Simulation summary

As measured, Ge2N2O (Cmc21) has a = 9.312, b = 5.755, c = 5.105 Å (time-of-flight neutron diffraction, on the paper's own axes).
Q: What does DFT-PBE give for Ge2N2O in Cmc21?
A: The cell parameter a is 9.432 Å, the lattice constant b is 5.839 Å, the unit-cell parameter c is 5.179 Å, the ρ_calc is 4.408 g/cc, the nearest-neighbor distance averaged over all atoms is 1.805 Å and the minimum interatomic distance is 1.781 Å.